Simulation summary

rev-vdW-DF2 predicts that hexagonal ReMoTe4 (space group #187) has a density of 8.606 g/cm³, a mean distance to the nearest neighbour of 2.719 Å, a lattice constant a of 3.587 Å, a lattice constant c of 13.72 Å and a mean distance from the Re site to its 6 nearest neighbours of 2.696 Å.
DFT (PBE) gives artroeite (H2PbAlO2F3) (biaxially strained by +2.4% in the (001) plane) an energy relative to the unstrained cell of 3.027 meV/atom and a mean in-plane stress, positive in tension of 1.716 GPa.
DFT (LDA) gives rhombohedral Li2TaNbO6 (space group #146) (at p = 1.5 GPa) a calculated band gap of 3.43 eV.
DFT (PBEsol) predicts that tetragonal TiTaCo6 (space group #123) (-2% uniaxial deformation along [100]) has a volume of 11.2 Å³/atom.
GW (G0W0@PBE) gives CaF2 (space group Fm-3m) a calculated smallest direct gap of 10.97 eV. Experimentally, CaF2 (Fm-3m) has a smallest direct gap of 11.7 eV (fluorite, single crystal, Γ15-Γ1 interband transition, above exciton peak, reflection spectra).
DFT (PBEsol) gives WC-type molybdenum monophosphide a density of states within about 0.2 eV of the Fermi level of 0.388 states/eV per atom and a mean Fermi velocity of 6.255 10⁵ m/s.
GW (G0W0@PBE) predicts that cubic BaSnO3 (space group Pm-3m) (started as Pmmm) has a calculated band gap of 2.10 eV. In the lab, BaSnO3 (Pm-3m) shows a band gap of 3.1 eV (perovskite).
PET-OMat-S (machine-learned potential) gives tetragonal BaSrHf2O6 (space group #123) a volume of 14.5 Å³/atom.
DFT (PBEsol) gives rhombohedral CdFeC2O6 (space group #148) a volume of 10.4 Å³/atom.
DFT (PBE) gives Li2TiMoO6 (space group R3) a calculated band gap of 2.63 eV.
PBE+D2 gives hexagonal KSr2AsBr2 (space group #187) a calculated band gap of 0.62 eV.
GFN1-xTB (tight binding) predicts that monoclinic ordered In0.5Ga1.5O3 (space group #8) has a volume of 12.5 Å³/atom.
DFT (r2SCAN) gives 3R-gallium monoselenide ((0001) biaxial strain, ε_∥ = +2%, ε_⊥ = 0) a hole mass (harmonic mean over directions) of 0.299 m_e. Experiment gives GaSe (phase not stated) a hole mass of 0.5 m_e (density-of-states, approximate value, p-type, Hall constant).
HSE06@PBE gives rhombohedral Zn2SnGeO6 (space group #146) (biaxially strained by -1.5% in the (0001) plane) a calculated smallest direct gap of 3.032 eV.
DFT (PBEsol) gives monoclinic Cr3MnSe4 (space group #10) (+1.2% uniaxial deformation along [100]) a longest distance from Se to its first shell of neighbours of 2.576 Å and a mean transverse strain of -0.468 %.
DFT (PBE) predicts that orthorhombic Ta5WC6 (space group #65) (uniaxial strain ∥ [001]: -1.5%, transverse dimensions constant) (remark: doubtful) has an energy relative to the unstrained cell of 7.010 meV/atom.
DFT (r2SCAN) predicts that monoclinic ordered CdS0.75Se0.25 (space group #12) (biaxially strained by -1.5% in the (001) plane) has a volume of 20.7 Å³/atom.
DFT (PBE) predicts that a sheet of SnSSe (on the lattice of PtSSe) has a calculated smallest direct gap of 1.339 eV.
PBE+U gives tetragonal BaSr2Co2O6 (space group #139) a calculated gap between filled and empty bands at the mesh's k-points, which can be wider than the band gap (0 if under 0.1 eV) of 0.95 eV.
rev-vdW-DF2 predicts that orthorhombic boron monophosphide (BP) (space group #42) has a volume of 16.4 Å³/atom. Measurements on BP (F-43m) find a volume of 11.77 Å³/atom (diffraction).
DFT (LDA) gives tetragonal Rb3HI2 (space group #123) an energy of formation of -1.17 eV/atom.
DFT (r2SCAN) gives orthorhombic Ag12Sn3Sb (space group #25) (+1.6% uniaxial deformation along [001]) a longest distance from Sn to its first shell of neighbours of 3.097 Å and a mean transverse strain of -0.592 %.
PET-OMat-S (machine-learned potential) gives orthorhombic Co2PtPd2Ni3 (space group #25) a bulk modulus of 172 GPa.
DFT (PBEsol) gives orthorhombic strontium difluoride (SrF2) (space group #26) (remark: doubtful: it includes the strain energy of another functional's geometry) an energy relative to the fluorite structure of 206.3 meV/atom.
DFT (PBEsol) predicts that trigonal HfZr2O6 (space group #164) has a hole mass (harmonic mean over directions) of 0.706 m_e.
DFT (PBE) predicts that orthorhombic Nb3MoRu5Co3 (space group #25) (+2% uniaxial deformation along [001]) has a lattice constant a of 3.736 Å, a lattice constant b of 3.803 Å, a lattice constant c of 11.97 Å, a density of 10.32 g/cm³, a mean distance to the nearest neighbour of 2.643 Å and a shortest distance from Nb to its first shell of neighbours of 2.588 Å.
DFT (PBEsol) predicts that trigonal silicon(IV) oxide (SiO2) (space group #152) (at p = 5 GPa) has a calculated band gap of 5.90 eV. When SiO2 (P3221) at ambient pressure is measured, the optical gap is 9.65 eV (low-loss EELS onset).
DFT (PBEsol) predicts that trigonal MgCdZnO3 (space group #156) (biaxially strained by -2% in the (11-20) plane) has a lowest optical phonon at the zone centre (negative if imaginary) of 107.2 cm⁻¹.
optB86b-vdW predicts that MnCo2Pd (space group P4mm) (+3% uniaxial strain along [110]) has a calculated band gap of 0.00 eV.
DFT (r2SCAN) predicts that orthorhombic BaSr2V6O18 (space group #21) has a net moment of 0.00 μB/atom.
MACE-MPA-0 (machine-learned potential) gives CdO (space group Fm-3m) a bulk modulus of 123 GPa. Experimentally, it has a bulk modulus of 140 GPa.
DFT (LDA) predicts that orthorhombic Ge2CO6 (space group #21) has a volume of 12.5 Å³/atom.